Simulation summary

PBEsol predicts that Ti<sub>2</sub>N (P-3m1) (under +1.2% shear between [11-20] and [1-100]) (remark: without LO-TO splitting) has a highest Γ-point phonon frequency of 603 cm^-1.

r2SCAN predicts that Sc<sub>2</sub>AlN<sub>3</sub> (I4/mmm) (uniaxially strained by +2.25% along [001]) (remark: without LO-TO splitting) has a highest Γ-point phonon frequency of 706 cm^-1.

LDA predicts that GaAl<sub>2</sub>BSb<sub>4</sub> (R3m) has a volume of 25 Å³/atom.

HSE06 gives La<sub>3</sub>Zn<sub>2</sub> (I4/mmm) a volume of 30 Å³/atom.

revM06 predicts that Rb<sub>3</sub>CdH<sub>5</sub> (I4/mcm) ((001) plane strained biaxially by +0.8%) has a computed min. direct gap of 5.732 eV.

MACE-MPA-0 (machine-learned potential) predicts that Ca<sub>3</sub>Zn (P-6m2) has a bulk modulus K of 20 GPa.

HSE06 gives NbNi6Ga (P4/mmm) (remark: doubtful: it includes the strain energy of another functional's geometry) a formation enthalpy of -0.3 eV per atom.

PBEsol gives ordered Ga<sub>0.5</sub>Al<sub>1.5</sub>NSb (P-4m2) a mean density of states in a window of roughly ±0.2 eV centred on E<sub>F</sub> of 0.220 states/eV per atom.

SevenNet-l3i5 (machine-learned potential) gives Ga2BAlN3P (Pm) a volume of 12 Å³/atom.

SevenNet-0 (machine-learned potential) predicts that Si<sub>3</sub>MoRu<sub>2</sub> (P4/mmm) has an ω<sub>max</sub>(Γ) of the simulation cell of 339.9 cm^-1.

r2SCAN gives InTaO<sub>4</sub> (I4<sub>1</sub>md) a volume of 12 Å³/atom. In the lab, InTaO4 (P2/c) shows a volume of 11.98 Å³/atom (diffraction).

PBEsol+DMFT gives Pd<sub>4</sub>Ni (Fmmm) a max. long-lived d moment (PM state) of 0.666 μB, a highest instantaneous on-site magnetic moment of the d electrons of 1.072 μB and a quasiparticle mass enhancement 1/Z of 1.626.

BEEF-vdW predicts that ScAlWO<sub>6</sub> (P-31c) (remark: without LO-TO splitting) has a highest Γ-point phonon frequency of 787 cm^-1.

rev-vdW-DF2 predicts that Hf<sub>4</sub>CoPd (P4/mmm) has a computed band gap E<sub>g</sub> of 0.0 eV.

MACE-MPA-0 (machine-learned potential) predicts that LuCdPO (R-3m) has a bulk modulus K of 113 GPa.

PBEsol gives Ca<sub>2</sub>AlNbO<sub>6</sub> (Fm-3m) (remark: doubtful) a hole effective mass m<sub>h</sub>* harmonically averaged over directions of 1.130 m_0.